At the DFT-PBE level, ordered KGeP0.5Sb0.5 (space group P3m1) shows a volume of 30 Å³/atom. According to DFT (LDA), half-Heusler NbCoSb (space group F-43m) (under biaxial strain of +0.8% in the (001) plane) has a mean Fermi velocity of 2.099 10⁵ m/s, an energy relative to the unstrained cell of 2.262 meV/atom and a mean in-plane stress, positive in tension of 2.570 GPa. According to DFT-PBEsol, Ti2CoCu (space group P4/mmm) has a density of states within about 0.2 eV of the Fermi level of 1.147 states/eV per atom and a mean Fermi velocity of 2.748 10⁵ m/s. At the DFT-PBE level, ordered Sn0.5Si0.5O2 (space group F-43m) shows a static permittivity of 4. According to PET-OMat-S (machine-learned potential), Co6Cu (space group P-3m1) has an elastic constant C44 of 67.46 GPa, a Poisson's ratio (Hill average) of 0.284, a longitudinal speed of sound in a polycrystal of 5.525 km/s, a transverse speed of sound in a polycrystal of 3.033 km/s and an elastic Debye temperature of 453.3 K. At the TPSS level, BaPbTiSnO6 (space group P42/mmc) (remark: doubtful: it includes the strain energy of another functional's geometry) shows an energy relative to the F-43m order of 1.155 meV/atom. At the DFT (LDA) level, Zr6CN3 (space group R3) shows a density of states within about 0.2 eV of the Fermi level of 0.623 states/eV per atom. At the DFT-PBE level, CdSc2O4 (space group Fd-3m) shows a mean electron mass of 0.37 m_e. According to DFT-r2SCAN, 8H-ZnS (uniaxial strain ε = +4.5% along [0001]) has a static permittivity of 9. In the lab, unstrained ZnS (phase not stated) shows a static permittivity of 8.4. According to MACE-MPA-0 (machine-learned potential), Co2Cu (space group P-3m1) (-2% biaxial strain in the (0001) plane) has an energy relative to the unstrained cell of 12.55 meV/atom and a mean in-plane stress, positive in tension of -9.408 GPa. At the PET-OMAD-S (machine-learned potential) level, NiAg2O4 (space group I41/a) shows a lowest optical phonon at the zone centre (negative if imaginary) of 113.2 cm⁻¹. According to AM05, cubic SrTiO3 (space group Pm-3m) has a mean electron mass of 0.55 m_e. As measured, it has an electron mass of 1.8 mₑ (roughly, a density-of-states mass, at light doping, below 9 K, from the electronic specific heat, on Nb-doped single crystals). At the DFT-PBE level, Sn4SiC3 (space group P3m1) shows a volume of 19 Å³/atom. According to DFT-PBE, ordered AlSb0.25As0.75 (space group Amm2) has a volume of 25 Å³/atom. At the DFT-PBEsol level, Ga6P4SbAs (space group Cm) shows a bulk modulus of 75 GPa. At the MACE-MPA-0 (machine-learned potential) level, GaAl2BSb4 (space group Pmm2) shows a volume of 27 Å³/atom. According to DFT-PBEsol, ordered ScIn0.5Ga0.5BN3 (space group C2) has a mean distance from the B site to its 6 nearest neighbours of 2.024 Å. According to PW91, layered Li2MnO3 (space group C2/m) (remark: not the ground state) has a largest spin moment on one atom of 2.692 μB. When it is measured, the ordered moment is 2.345 μB (for Mn, 6 K, neutron powder diffraction). According to DFT-PBE, Pb2AlNbO6 (space group P4/mmm) has a lattice constant a of 3.984 Å, a lattice constant c of 7.891 Å, a density of 8.355 g/cm³, a mean distance to the nearest neighbour of 2.107 Å, a shortest distance from Nb to its first shell of neighbours of 1.992 Å and a longest distance from Nb to its first shell of neighbours of 1.996 Å. At the DFT-PBE level, OsIrSe4 (space group P2/m) shows a density of states within about 0.2 eV of the Fermi level of 0.979 states/eV per atom. According to DFT-PBEsol, ordered Sn0.125Ge0.875 (space group P-43m) (remark: doubtful) has a density of states within about 0.2 eV of the Fermi level of 0.035 states/eV per atom. According to DFT-PBEsol, rocksalt CsF (space group Fm-3m) (+4.5% (001) biaxial strain, out-of-plane dimension fixed) has a mean distance to the nearest neighbour of 2.980 Å, a shortest distance from F to its first shell of neighbours of 2.980 Å and a longest distance from F to its first shell of neighbours of 3.114 Å. According to LDA+SOC, NaSb (space group P4/mmm) (remark: doubtful: it includes the strain energy of another functional's geometry) has an energy of formation of -0.3 eV/atom. Experiment gives NaSb (P21/c) a formation enthalpy of -66.11 kJ/mol (selected value of Hultgren et al.). According to GLLB-SC, ZnSe (uniaxial strain ε = -1.2% along [110]) has a mean electron mass of 0.12 m_e. As measured, unstrained ZnSe (F-43m) has an electron mass of 0.16 m_e (298 K, density-of-states).